According to r²SCAN+rVV10, SnMgTl2S4 [I-42m, no. 121] has a formation enthalpy of -0.78 eV per atom. According to PBE, ordered CsBa0.5Sr0.5F3 [Fm-3m, no. 225] has a volume of 24.5 Å^3/atom. At the r2SCAN level, Li2IrAuZn2 [P-3m1] shows a magnetic moment per atom of 0.00 μB per atom. At the r²SCAN+rVV10 level, ThSeS [P21/c] shows a formation enthalpy of -2.13 eV per atom. According to r²SCAN+rVV10, elpasolite Rb2NaAlF6 [Fm-3m] has a magnetic moment per atom of 0.00 μB per atom. According to PBE, RuSc2Pu [Cmmm, no. 65] has a density of 8.47 g cm⁻³, an E_compound − E_competing phases of 36 meV per atom, an energy of cohesion of 4.87 eV per atom and a total DOS at the Fermi energy of 1.31 per eV per atom. At the r²SCAN+U+rVV10 level, CrTl3Cl5 [I4/mcm, no. 140] shows a magnetic moment per atom of 0.00 μB per atom. According to r2SCAN, Ta3Hf2YbGe3 [P4/nmm, no. 129] has a formation enthalpy of -0.59 eV per atom. According to HSE06, BiRa2O3I [P21/m, no. 11] has a calculated bandgap energy of 4.37 eV. According to r²SCAN+U, Mn2LaAsF4 [R3m, no. 160] has a formation enthalpy of -2.51 eV per atom. At the r2SCAN level, In4IrLi [Cmme, no. 67] shows a volume of 21.7 Å^3/atom. According to HSE06, Zn3YN3 [P63/m, no. 176] has a formation enthalpy of -0.46 eV per atom. At the PBE level, CoAsS [P213] shows a volume of 14.5 Å^3/atom. As measured, CoAsS (Pca21) has a volume of 14.51 Å³/atom (diffraction). At the r²SCAN+rVV10 level, WAgCs2Cl6 [Fm-3m, no. 225] shows a calculated smallest direct gap of 1.49 eV. At the PBEsol level, AlFe2CrB4 [Pmmm, no. 47] shows a density of 5.84 g cm⁻³ and a total DOS at the Fermi energy of 0.40 per eV per atom. According to r2SCAN, TlNaCs2Br6 [Fm-3m, no. 225] has a calculated smallest direct gap of 1.27 eV.